CaCdGa₃ in I4̄m2 by r2SCAN meta-GGA -> ρ_calc 5.746 g/cm^3, mean distance to the closest neighbouring atom 2.705 Å, unit-cell parameter a 4.319 Å, c lattice constant 11.21 Å, Cd-site bond length averaged over the 4 nearest neighbours 2.676 Å
ordered AlP₀.₈As₀.₂ in I4̄ by TASK (remark: doubtful) -> electron band mass 0.32 m_0
Cd2ZnSe3 in I-4m2, at 6 GPa by HSE06 hybrid DFT -> computed direct gap Eg,dir 1.940 eV; vs expt.: Cd2ZnSe3 (alloy, P63mc) at ambient pressure: band gap 1.99 eV (295 K, photoluminescence)
CdZrIrNi in F4̄3m by DFT (PBEsol) -> lowest zone-center optical phonon frequency (negative if imaginary) 125.3 cm-1